Calculated properties

compound; space group; system; theory; remark; result; experiment
zinc-blende GaAs; F-43m, No. 216; -; LDA; -; volume 22 Å³ per atom; volume 22.59 Å³/atom (diffraction)
Fe5Pt3; Im-3m, No. 229; lattice fixed to that of Fe5Co3; revTPSS; -; magnetic moment 1.9 μB per atom; -
KTiPCl; R3m, No. 160; uniaxial [0001] strain of -3%; PBEsol; -; magnetic moment 0.2 μB per atom; -
ZrTiO4; Pmma; -3% biaxial strain in the (001) plane; r²SCAN; without LO-TO splitting; highest zone-center phonon 735 cm⁻¹; unstrained ZrTiO4 (zirconium titanate, Zr/Ti disordered, Pbcn): highest zone-centre phonon 790 cm⁻¹ (powder, Raman spectroscopy)
TaNbAl6; Cmmm, No. 65; -2.25% biaxial strain parallel to (010), zero out-of-plane strain; PBEsol; -; "density of states within about 0.2 eV of the Fermi level 0.130 states/eV per atom; energy relative to the unstrained cell 18.96 meV/atom; mean in-plane stress, positive in tension -9.133 GPa"; -
CaF2; Fm-3m; -; PBE; -; lowest optical phonon at the zone centre (negative if imaginary) 243.8 cm⁻¹; -
HgZnSe2; P3m1, No. 156; +1.6% biaxial strain parallel to (10-10), zero out-of-plane strain; HSE06; -; calculated band gap 0.6 eV; -
Hg5Se2Te3; R3m; +3% biaxial strain in the (001) plane; HSE06; -; calculated smallest direct gap 0.196 eV; -
Ta4NbC5; R-3m, No. 166; (0001) biaxial strain, ε = +1%; LDA; -; "lattice constant a 3.161 Å; lattice constant c 38.04 Å; density 13.27 g/cm³; mean distance to the nearest neighbour 2.219 Å; shortest distance from C to its first shell of neighbours 2.212 Å; longest distance from C to its first shell of neighbours 2.230 Å"; -
LiInO2; P-6m2; -; PBE; doubtful; static dielectric constant 13; -
Cr6Cu2CN; Fm-3m, No. 225; -; PBE; -; density of states within about 0.2 eV of the Fermi level 1.403 states/eV per atom; -
NbRhS4; -; free-standing 2D crystal; LDA; -; ionization energy 6.0 eV; -
BiSe; P21/c, No. 14; -; GFN1-xTB (tight binding); doubtful: it relaxed to a cell whose proportions differ from the given one's by over 8%; volume 29 Å³ per atom; BiSe (Fm-3m): volume 26.87 Å³/atom (diffraction)
Al2PCl; P-6m2, No. 187; -; vdW-DF-cx; -; calculated band gap 0.0 eV; -
ErCoZn3; Pm-3m, No. 221; -; PBE; -; lattice constant a 6.288 Å; -
Li2PbNb2O7; I4/mmm; -; HSE06@PBE; -; calculated band gap 3.3 eV; -
antiperovskite Co3GaN; -; -; RPBE; -; "density of states within about 0.2 eV of the Fermi level 0.561 states/eV per atom; spin polarisation near the Fermi level -39.04 %; largest spin moment on one atom 0.974 μB"; -
face-centered cubic Pt; -; -; r²SCAN; -; "lattice constant a 3.944 Å; density 21.12 g/cm³; mean distance to the nearest neighbour 2.789 Å; shortest distance from Pt to its first shell of neighbours 2.789 Å; longest distance from Pt to its first shell of neighbours 2.789 Å"; a = 3.92 Å (cubic), density 21.37 g/cm³ (298 K)
PdAuSn8; C222, No. 21; -; MACE-MPA-0 (machine-learned potential); -; bulk modulus 52 GPa; -
trigonal Te; P3121; -1.5% uniaxial strain along [11-20]; LDA; -; "energy relative to the unstrained cell 0.804 meV/atom; uniaxial stress, positive in tension -0.548 GPa"; -
TiWN2; P-6m2, No. 187; P-6m2 atomic arrangement with 8% mixed pairs; LDA; -; volume 10 Å³ per atom; -
LuNbO4; P-4m2, No. 115; under 7.5 GPa pressure; r²SCAN; -; "lattice constant a 3.518 Å; lattice constant c 5.239 Å; density 8.498 g/cm³; mean distance to the nearest neighbour 2.065 Å; shortest distance from O to its first shell of neighbours 2.003 Å; longest distance from O to its first shell of neighbours 2.531 Å"; -
ZrN; P63/mmc, No. 194; -; SCAN; -; calculated band gap 0.0 eV; ZrN (phase not stated): band gap 0 eV (metallic, no gap)
MoTe2; -; free-standing 2D crystal, under an in-plane biaxial strain of -1%; HSE06; -; ionization energy 5.2 eV; -
GeFe2O4; Fd-3m; +2.4% biaxial strain in the (110) plane, other dimensions held; PBEsol; -; "density of states within about 0.4 eV of the Fermi level 0.490 states/eV per atom; spin polarisation near the Fermi level -98.50 %; largest spin moment on one atom 3.588 μB; mean in-plane stress, positive in tension 9.096 GPa"; GeFe2O4 (Fd-3m): ordered moment 3 μB (for Fe, give or take 0.1, in a non-coplanar order with six propagation vectors, by neutron diffraction, on a single crystal)
Ti2V2Si3Ge; Pm, No. 6; uniaxial [010] strain of -2%; r²SCAN; -; volume 14 Å³ per atom; -
gamma-ZrH; -; -; PBE; -; "density of states within about 0.2 eV of the Fermi level 0.543 states/eV per atom; mean Fermi velocity 3.533 10⁵ m/s"; -
MgCd4O5; R3m; -; MACE-MPA-0 (machine-learned potential); without LO-TO splitting; highest zone-center phonon 535 cm⁻¹; -
HfZrO4; P-4m2, No. 115; under 6 GPa pressure; r²SCAN; doubtful; hole mass (harmonic mean over directions) 1.198 m_e; -
InGa5PAs5; Cm, No. 8; -; HSE06@PBE; -; calculated smallest direct gap 0.802 eV; -
Fe2GaO4; Imma, No. 74; (001) biaxial strain, ε = -1.2%; PBE; -; "largest spin moment on one atom 3.292 μB; energy relative to the unstrained cell 1.752 meV/atom; mean in-plane stress, positive in tension -2.235 GPa"; -
PbCdS2; Cm, No. 8; -; PBEsol; -; volume 23 Å³ per atom; -